DFT results

r²SCAN run on S₄ScY₂ [I4/mmm, #139] finished: shear modulus = 50 GPa, Young's modulus = 124 GPa
r2SCAN+rVV10 run on CsDyS₂ [P6₃/mmc, #194] finished: shear modulus = 29 GPa, Young's modulus = 72 GPa
r²SCAN run on Ir₂Nd [Fd3̄m, #227] finished: shear modulus = 81 GPa, Young's modulus = 215 GPa
r2SCAN+rVV10 run on Be₃MgTe₄ [Pmn2₁, #31] finished: shear modulus = 29 GPa, Young's modulus = 75 GPa
r²SCAN run on Pt₂RbZn₃ [Cmcm, #63] finished: shear modulus = 25 GPa, Young's modulus = 68 GPa
r2SCAN+rVV10 run on BeSnP2 [Pna21] finished: shear modulus = 55 GPa, Young's modulus = 134 GPa
r²SCAN run on perovskite calcium stannate finished: shear modulus = 89 GPa, Young's modulus = 227 GPa; vs experimental value: shear modulus 89.3 GPa (powder, ultrasonic interferometry)
r²SCAN run on As₂O₇Sn [P2₁, #4] finished: shear modulus = 31 GPa, Young's modulus = 77 GPa